In experiments on Cu3Sn (Pmmn), the bulk modulus is 113.8 GPa (ultrasonic pulse-echo). hexagonal Cu3Sn (P63/mmc) was studied in r²SCAN, where its incompressibility equals 124 GPa.
Within r²SCAN, Ba2Zn2Al3 (C2/m) is found to have an ε2^inter(3 eV) of 13 and an ε2^inter(5 eV) of 4.5.
Within r²SCAN, tetragonal SrScRh2 (P4/mmm) is found to have a free-carrier plasma frequency of 5.36 eV, an rms Fermi velocity ⟨v_F²⟩^(1/2) of 6.95 ×10⁵ m/s, a bulk resistivity × electron mean free path of 12.7 ×10⁻¹⁶ Ω m², a ħω_p,min of 4.24 eV, a maximum plasma energy ħω_p of 5.83 eV and a product of resistivity and electron mean free path along the most favourable axis of 11.7 ×10⁻¹⁶ Ω m².
Within r²SCAN, monoclinic Rb2(NH3)2C2 (C2/m) is found to have a nearest-neighbour bond length d(N–H) of 1.03 angstrom, a nearest-neighbour spacing d(C–C) of 1.26 angstrom and a nearest-neighbour bond length d(Rb–N) of 3.12 angstrom.